First-principles data

[DFT-PBEsol] HgSb2Se2Cl2 (space group C2/m, #12) (remark: doubtful): mean electronic dielectric constant ε∞ = 11.55, long-wavelength refractive index n∞ averaged over polarisation directions = 3.398
[r2SCAN+D3(BJ)] Nb4MoS10 (space group R3m, #160), neutral vacant sulfur site (Va_{S}) (site 1 of 10), cell size N_atoms = 45: mean outward displacement of first-shell atoms from the defect site = 0.202 Å, maximum host-atom displacement = 0.510 Å
[r2SCAN+SOC] Rh3BSn (101) (space group P4/mbm, #127), 10.2-Å-thick slab (remark: doubtful: it includes the strain energy of another functional's geometry): specific surface energy = 2.06 J/m^2
[DFT-HSE06] Si5Ge4Sn (space group C2, #5) (remark: doubtful: differences from other cells or methods may come from unequal k-meshes, smearings or other settings): theoretical largest gap near EF = 0.952 eV
[MS-PBEl] Ir6Al2B, slab cut parallel to the (111) plane, slab thickness of about 9 Å, indexed in the ordered cell, Al atoms nearest the surface replaced with Cd: electronic density of states near the Fermi level (within about 0.2 eV) = 0.801 states/eV per atom
[optPBE-vdW] Sr2MnNi3Ge4 (space group C222), Fe substituting for Ni (5-fold site), 1 in 9 (remark: doubtful: it includes the strain energy of another functional's geometry): substitution energy E_sub = 0.96 eV
[DFT-r2SCAN] Mo3Ru2Ni (11-20) (space group P-6m2, #187), 4.1-Å-thick slab (remark: doubtful): electronic density of states near the Fermi level (within about 0.2 eV) = 1.057 states/eV per atom
[DFT-PBEsol] MgPb3S4 (space group R-3m, #166): volume per atom = 23.6 Å3/atom
[HSE03] D03 triiron silicide: electronic density of states near the Fermi level (within about 0.4 eV) = 0.631 states/eV per atom, spin polarisation in the vicinity of the Fermi level = -62.11 %, largest local magnetic moment (spin contribution) = 2.887 μB; vs measured: ordered moment 2.4 μB (for Fe)
[MACE-MPA-0 (machine-learned potential)] Fe2CoNi3 (space group P-3m1), (11-20) surface, 3.7 Å film: specific surface energy = 2.28 J/m^2
[DFT-PBEsol] marcasite-type osmium ditelluride (010), 6.4-Å-thick slab: CBM depth below vacuum = 4.74 eV
[HISS] TiNi2Al (space group P63/mmc, #194): electronic density of states near the Fermi level (within about 0.4 eV) = 0.463 states/eV per atom
[r2SCAN-L] La2Ni2GeSi (space group P4mm, #99), copper substitutional on silicon (Cu_{Si}), site fraction 1/4: electronic density of states near the Fermi level (within about 0.4 eV) = 0.793 states/eV per atom
[DFT-PBEsol] IrPt3Sb8 (space group R-3, #148), neutral vacant antimony site (Va_{Sb}) (next to 3 Pt and 1 Sb), 24-atom supercell, elemental reference states: E_form = 2.92 eV
[DFT-PBEsol] La4SnSb2 (space group I-42d, #122), indium substitutional on tin (In_{Sn}), site fraction 1/4: electronic density of states near the Fermi level (within about 0.4 eV) = 0.866 states/eV per atom
[DFT-r2SCAN] BaMgO2 (space group P3121, #152), neutral vacant oxygen site (Va_{O}), cell size N_atoms = 36: mean outward displacement of first-shell atoms from the defect site = -0.043 Å, maximum host-atom displacement = 0.171 Å